Task: estimate the GW (G0W0 from PBEsol) result for MgSiN2 in No. 160.
Answer: theoretical minimum direct band gap 2.952 eV
As measured, MgSiN2 (Pna21) has a smallest direct gap of 6.35 eV (film, optical transmittance).

Task: estimate the DFT (PBE) result for MgFeO2 in No. 166 (uniaxially strained by +2% along [1-100]).
Answer: density of states within about 0.2 eV of the Fermi energy 0.451 states/eV per atom, average vF 1.961 10⁵ m/s, spin polarisation near the Fermi level -100 %, maximum spin magnetic moment on a single atom 3.499 μB, strain energy 2.372 meV per atom and uniaxial stress σ (positive in tension) 4.139 GPa

Q: What does PET-OMat-S (machine-learned potential) give for TiTaSiGe in Pmmm (-4.5% biaxial strain in the (001) plane, other dimensions held)?
A: The strain energy is 62.47 meV per atom and the mean in-plane stress σ∥ (positive = tensile) is -15.26 GPa.

Q: What does vdW-DF-cx give for cubic BN?
A: The atomic volume is 6 Å³ per atom.
Measurements on it find a volume of 5.91 Å³/atom (diffraction).

Task: estimate the DFT (PBEsol) result for Ga3PAsSb in No. 44 (+0.5% isotropic strain within the (001) plane).
Answer: unit-cell parameter a 4.077 Å, cell length b 4.078 Å, lattice parameter c 17.12 Å, ρ_calc 5.096 g/cm³, avg. NN distance rNN 2.460 Å and shortest bond length from Ga to its first coordination sphere 2.411 Å

Task: estimate the DFT (PBE) result for PbSnNSb in No. 156.
Answer: ρ_calc 7.890 g/cm³, avg. NN distance rNN 2.448 Å, unit-cell parameter a 3.429 Å, lattice parameter c 9.541 Å and average of the 3 shortest interatomic distances from the Sn site 2.169 Å

Q: What does DFT (PBE) give for Hg4SnGeSe8 in No. 5 (uniaxially strained by +2.4% along [010])?
A: The unit-cell parameter a is 8.250 Å, the cell length b is 12.13 Å, the lattice parameter c is 8.253 Å, the ρ_calc is 6.535 g/cm³, the avg. NN distance rNN is 2.564 Å and the shortest bond length from Sn to its first coordination sphere is 2.584 Å.

Task: estimate the PET-MAD-S 1.6 (machine-learned potential) result for CuInTe2 in C2/m.
Answer: lowest zone-center optical phonon frequency (negative if imaginary) 39.22 cm⁻¹